{"formula": "GeS₂ (germanium(IV) sulfide)", "sg": "P6₃mc", "case": "cell parameters taken from TiS₂", "xc": "HSE06+D3(BJ)", "lowest zone-centre optic mode frequency (negative when imaginary) [1/cm]": 39.70}
{"formula": "Ti₂V₂GeSi", "sg": "P4mm", "xc": "DFT-PBEsol", "average DOS within approximately ±0.2 eV of the Fermi level [states/eV per atom]": 0.558, "elastic stiffness c11 [GPa]": 188.8, "elastic stiffness c12 [GPa]": 205.6, "elastic stiffness c13 [GPa]": 92.61, "elastic stiffness c33 [GPa]": 352.4, "elastic stiffness c44 [GPa]": 95.98}
{"formula": "titanium silver nickel boride (Ti₂Ag₄Ni₂B)", "sg": "I4/mmm", "xc": "DFT (r2SCAN)", "ρ_calc [g/cm³]": 8.153, "mean distance to the closest neighbouring atom [Å]": 2.245, "a [Å]": 5.860, "lattice parameter c [Å]": 7.774, "mean first-shell distance ⟨R⟩ for the Ag site [Å]": 2.203}
{"formula": "Mg₅OTe₄", "sg": "I4̄m2", "xc": "DFT-PBEsol", "remark": "doubtful", "harmonic mean of the directional hole effective masses [m₀]": 0.561}
{"formula": "PdO₂ (palladium(IV) oxide)", "sg": "Pa3̄", "xc": "SevenNet-l3i5 (machine-learned potential)", "E_f [eV/atom]": 0.14}
{"formula": "ordered Sr₀.₅Ca₀.₅Mg", "sg": "C2/m", "xc": "hybrid DFT (HSE06)", "cell volume per atom [Å^3/atom]": 34.6}
{"formula": "B2 PdAl", "sg": "Pm3̄m", "case": "+2.4% biaxial strain parallel to (001)", "xc": "r2SCAN+rVV10", "remark": "doubtful: the k-mesh, or the interpolation on it, may be too coarse", "elastic strain energy [meV/atom]": 5.901, "avg. in-plane stress (+ = tension) [GPa]": 3.860}
{"formula": "cubic BZO", "case": "-1% uniaxial strain parallel to [001]", "xc": "rSCAN", "theoretical band gap [eV]": 3.72, "measured": "unstrained BaZrO3 (perovskite, Pm-3m): band gap 5.0 eV (powder, optical spectroscopy)"}
{"formula": "KIF₂", "sg": "P6₃/mmc", "xc": "LDA+SOC", "remark": "without LO-TO splitting", "maximum zone-center phonon frequency (no LO-TO splitting) [1/cm]": 479}
{"formula": "infinite-layer SrCuO₂", "case": "+1.2% uniaxial strain parallel to [110]", "xc": "DFT (r2SCAN)", "average DOS within approximately ±0.2 eV of the Fermi level [states/eV per atom]": 0.176, "mean magnitude of the group velocity on the Fermi surface [10⁵ m/s]": 6.845, "Drude ħω_p (rms average over x, y and z) [eV]": 4.106, "orientationally averaged ρλ figure of merit [10⁻¹⁶ Ω m²]": 20.54, "elastic strain energy [meV/atom]": 1.559, "axial stress under uniaxial loading (tensile positive) [GPa]": 3.169}
{"formula": "Y2Sc2Se3S", "sg": "Pm", "case": "-3% biaxial strain in the (001) plane", "xc": "DFT (r2SCAN)", "a [Å]": 6.474, "b [Å]": 3.724, "lattice parameter c [Å]": 7.239, "ρ_calc [g/cm³]": 5.352, "mean distance to the closest neighbouring atom [Å]": 2.659, "shortest center-to-vertex distance in the Y coordination polyhedron [Å]": 2.735}
{"formula": "β-Al2TiO5", "sg": "Cmcm", "case": "+0.75% biaxial strain in the (100) plane", "xc": "DFT (r2SCAN)", "cell volume per atom [Å^3/atom]": 10.2}
{"formula": "yttrium hafnium boride (YHf₂B₆)", "sg": "P6/mmm", "case": "cell parameters taken from ScHf₂B₆", "xc": "mBEEF", "average DOS within approximately ±0.2 eV of the Fermi level [states/eV per atom]": 0.141}
{"formula": "Sn₂CSi₅", "sg": "P4̄2m", "xc": "HISS", "θD from elastic constants [K]": 486.0}
{"formula": "BaPdGe3", "sg": "I4mm", "case": "at 2 GPa", "xc": "hybrid DFT (HSE06)", "cell volume per atom [Å^3/atom]": 21.1}
{"formula": "Y3SiC", "sg": "Pm-3m", "xc": "AM05", "E_f [eV/atom]": -0.51}